Within r²SCAN, TaPd (P4/nmm) (+1% uniaxial strain along [100]) is found to have a volume of 16.5 Å³ per atom.
L12 GaFe₃ (Pm3̄m) (-2.25% [111] uniaxial strain, lateral dimensions fixed) was studied in PBEsol+DMFT, where its largest lasting moment of a d shell in the paramagnet equals 1.570 μB, its largest instantaneous moment of a d shell equals 2.215 μB and its mass enhancement of the quasiparticles equals 4.065.
ZnPd₂Ni₄Re (P4̄m2) was studied in r²SCAN, where its density of states within about 0.2 eV of the Fermi level equals 0.765 states/eV per atom.
Ru₂Ta₃ (R3̄m) (cell parameters taken from Mo₃Ru₂) was studied in HSE, where its calculated band gap equals 0.00 eV.
CsCl-type AuTi was studied in MS0, where its volume equals 17.0 Å³ per atom. In the lab, it shows a volume of 17.23 Å³/atom (diffraction).
Within HSEsol, RuIrCu2Al2 (Fmm2) is found to have a calculated band gap of 0.00 eV.
Within GGA-PBEsol, Ga₂Sc₂YN₅ (R3m) is found to have a calculated band gap of 0.40 eV.
Within GGA-PBEsol, Zn₃Hg₂MgTe₆ (P3m1) ((101̄0) plane strained biaxially by -3.6%) is found to have an energy relative to the unstrained cell of 19.07 meV/atom and a mean in-plane stress, positive in tension of -2.688 GPa.